Simulation summary

When ZnS (zinc sulfide) (P63mc) (+1.5% uniaxial strain along [1-100]) is calculated with Stillinger-Weber (force field), the strain energy is 0.817 meV atom⁻¹ and the σ (uniaxial, tension positive) is 0.871 GPa.

When VPt3Se6Te2 (P3m1) (-2% uniaxial strain along [11-20]) is calculated with rev-vdW-DF2, the average volume per atom is 22 Å^3/atom.

When La4SeS4 (C2/m) is calculated with PET-MAD-S 1.6 (machine-learned potential), the GH is 25.27 GPa, the polycrystalline Young's modulus (Hill) is 65.70 GPa, the isotropic Poisson ratio (VRH) is 0.300, the longitudinal acoustic velocity (polycrystalline average) is 4.331 km s⁻¹, the speed of sound (shear waves, polycrystal) is 2.315 km s⁻¹ and the θD from elastic constants is 248.2 K.

When Hf4BO3 (Pm-3m) is calculated with r²SCAN, the mass density is 13.31 g/cc, the average nearest-neighbor distance is 2.292 Å, the a-axis length is 4.585 Å and the average of the 6 shortest interatomic distances from the O site is 2.292 Å.

When hexagonal ZrO (P-62m) (+1% biaxial strain in the (0001) plane) is calculated with PBEsol, the average DOS within approximately ±0.2 eV of the Fermi level is 0.065 states/eV per atom, the strain energy is 2.592 meV atom⁻¹ and the half-trace of the in-plane stress tensor (compression negative) is 3.283 GPa.

When Hf2GaN (hafnium gallium nitride) (R3m) is calculated with TM (remark: doubtful: it includes the strain energy of another functional's geometry), the E_f is -1.2 eV per atom.

When MgAl2GeO6 (P-3m1) (-1.6% biaxial strain in the (0001) plane) is calculated with rev-vdW-DF2, the average volume per atom is 10 Å^3/atom.

When Ba2CoAgN2 (barium cobalt silver nitride) (Pmmm) is calculated with PBEsol+DMFT, the long-time d-shell moment in the paramagnet (maximum over sites) is 1.726 μB and the maximum short-time (τ = 0) d-shell moment is 1.981 μB.

When M'-LuTaO4 (P2/c) (+1.5% biaxial strain in the (010) plane) is calculated with PET-MAD-S 1.6+D3(BJ) (machine-learned potential), the strain energy is 5.646 meV atom⁻¹ and the half-trace of the in-plane stress tensor (compression negative) is 4.996 GPa.

We ran LDA on Ag2MgZrSeS3 (Pm) and found that its calculated bandgap is 0.8 eV.

When GeO2 (C2/m) (+0.5% uniaxial strain along [001]) is calculated with PBEsol, the average volume per atom is 21 Å^3/atom. Experimentally, unstrained GeO2 (P42/mnm) has a volume of 9.26 Å³/atom (diffraction).

When Li2Ta2SeTe3 (P3m1) is calculated with LDA, the average volume per atom is 20 Å^3/atom.

We ran PBEsol on CoGe2 (cobalt germanide) (Cmce) (+1% uniaxial strain along [100]) and found that its average DOS within approximately ±0.4 eV of the Fermi level is 0.445 states/eV per atom, its strain energy is 0.820 meV atom⁻¹ and its σ (uniaxial, tension positive) is 1.970 GPa.

When Cu2HgSnS2Te2 (C2) is calculated with r²SCAN, the average DOS within approximately ±0.2 eV of the Fermi level is 0.034 states/eV per atom.

When LiSc2OsO6 (lithium scandium osmium oxide) (P21/c) is calculated with SevenNet-0 (machine-learned potential), the bulk modulus K is 86 GPa.

When Si (R-3m) is calculated with r²SCAN, the average volume per atom is 14 Å^3/atom. When Si (Fd-3m) is measured, the volume is 20.02 Å³/atom (300 K, diffraction).

We ran PBEsol on cubic perovskite KCdF3 and found that its me* is 0.45 m_e.

When PbTeO3 (P21/c) is calculated with mTASK, the mh* (harmonic average over directions) is 1.291 m_e.

We ran r²SCAN+D3(BJ)-ATM on Pt2Pd3Cu intermetallic (P4/mmm) (+1.6% uniaxial strain along [100]) and found that its average volume per atom is 14 Å^3/atom.

We ran rev-vdW-DF2 on YClAt2 (R3m) and found that its mh* (harmonic average over directions) is 0.456 m_e.

When MgAu2Ga (Fm-3m) (on the lattice of MgAu2Al) is calculated with revTPSS (remark: doubtful), the mean Fermi speed is 11.38 10⁵ m/s.

We ran r²SCAN on Li7Mg5Ni4Ag2 intermetallic (Cm) (+1% biaxial strain in the (001) plane) and found that its average DOS within approximately ±0.4 eV of the Fermi level is 0.398 states/eV per atom, its strain energy is 0.993 meV atom⁻¹ and its half-trace of the in-plane stress tensor (compression negative) is 1.038 GPa.

When MnCu14Ge (manganese copper germanide) (P4/mmm) is calculated with LDA, the magnetic moment per atom is 0.2 μB per atom.

We ran rev-vdW-DF2 on CaIn2O4 (calcium indium oxide) (I4/mmm) (remark: doubtful: the cell is unstable against strain in DFT) and found that its elastic stiffness constant C11 is 231.3 GPa, its elastic stiffness constant C12 is 39.08 GPa, its elastic stiffness constant C13 is 82.14 GPa, its elastic stiffness constant C33 is 323.4 GPa and its elastic stiffness constant C44 is -9.37 GPa.

We ran LDA on NbV5 (P-3m1) and found that its average DOS within approximately ±0.2 eV of the Fermi level is 1.662 states/eV per atom.

We ran PBEsol+SOC on CeSeF (P63/mmc) and found that its average DOS within approximately ±0.2 eV of the Fermi level is 2.892 states/eV per atom, its largest single-site spin moment (m_max) is 0.855 μB and its largest magnitude of the atomic orbital moment μL is 0.935 μB.

When Ni4SiGe (Pmn21) is calculated with PBEsol, the E_f is -0.5 eV per atom.

We ran PET-OMAD-S (machine-learned potential) on InGeSb (R3m) (remark: without LO-TO splitting) and found that its top zone-centre optical mode is 169 cm-1.

When VI3 (C2/m) is calculated with MS2, the largest single-site spin moment (m_max) is 1.911 μB.

We ran HSE06 on paraelectric BaAl2O4 (+2.4% biaxial strain in the (0001) plane, other dimensions held) and found that its calculated bandgap is 5.4 eV. As measured, unstrained BaAl2O4 (P63) has a band gap of 5.8 eV (approximate).

When VMnIrNi intermetallic (Pmmm) is calculated with r²SCAN+rVV10 (remark: doubtful; without LO-TO splitting), the top zone-centre optical mode is 286 cm-1.

When ordered ScSe0.2Te0.8 (R-3m) is calculated with LDA, the average DOS within approximately ±0.2 eV of the Fermi level is 0.670 states/eV per atom.